formula; symmetry; system; functional; computed minimum vertical band gap [eV]; measured
aluminum phosphate; #82; -; PBE+D3(BJ)-ATM; 5.848; -
wurtzite ZnS; P63mc; -; PBE0@PBE; 4.199; band gap = 3.91 eV (2H, 2 K, gap at Gamma)
Ga2AlN3; #8; [100] axis strained by +3%, remaining dimensions unchanged; HSE06@PBE; 3.532; Ga2AlN3 (alloy, P63mc): band gap = 4.09 eV (film, photoluminescence peak)
copper hydride; #186; (10-10) in-plane biaxial strain of +1%; GW (G0W0@PBEsol); 1.735; -
cadmium chloride; #164; -; HSE06@PBE; 4.894; CdCl2 (R-3m): band gap = 6.4 eV (single crystal, near-normal-incidence reflectance)
ZrSnHf2Si4O16; Immm; -1.2% biaxial strain in the (001) plane; PBEsol; 1.939; -
ruthenium tetroxide; #15; (100) in-plane biaxial strain of +1.5%; HSEsol; 3.595; -
ordered In2S2.5Se0.5; #5; P = 2 GPa; MS2; 0.793; -
WMo2S4TeSe; -; 2D slab, strained +1.5% along both in-plane axes; PBE0@PBE; 2.708; -
lead chloride; #225; -1.5% [110] uniaxial strain; HSE06; 5.213; unstrained PbCl2 (orthorhombic, Pnma): band gap = 4.86 eV (5 K, from n=1 and n=2 excitons, assumed hydrogenic, exciton series)
ordered In0.5Ga0.5S0.5Se0.5; #160; (0001) in-plane biaxial strain of +0.8%; PBE+D3; 0.505; -
ordered In0.5Al0.5N; #156; -; HSE06; 1.920; In0.5Al0.5N (alloy, wurtzite, P63mc): optical gap = 2.56 eV (film, sputtered on sapphire, degenerate n-type 10^20-10^21 cm-3, Burstein-Moss shifted)
AlB3P4; #215; -; PBEsol; 0.835; -
ordered ScCl1.5Br1.5; #6; -; HSE06; 3.755; -
wurtzite boron nitride; -; +1% [11-20] uniaxial strain; HSE06@PBE; 9.892; BN (hexagonal (layered), P63/mmc): smallest direct gap = 6.42 eV (film, 300 K, photocurrent excitation spectroscopy)
ordered Sn0.25Ge0.5Si0.25O2; #65; -0.5% [100] uniaxial strain; HSE06@PBE; 3.691; -
ordered Cd0.5Zn0.5O; #26; +1% [001] uniaxial strain; B3LYP; 1.899; -
ordered Cs0.5K1.5Se3; #8; in the CsRb3Se6 lattice; HSE06@PBE; 1.614; -
InGa2YN4; P-42m; -; GW (G0W0@PBE); 2.105; -
Mg4H7F; #38; -; rSCAN; 5.364; -
Cd2BeSe3; #156; -; r2SCANh; 2.090; -
SnHfO4; Cmmm; -; GW (G0W0@PBE); 3.694; -
Ba2SrTi3O9; #35; (010) in-plane biaxial strain of -3.6%; LDA; 1.620; -
cubic strontium fluoride; -; under biaxial strain of +2.4% in the (110) plane, other dimensions fixed; LDA; 6.463; -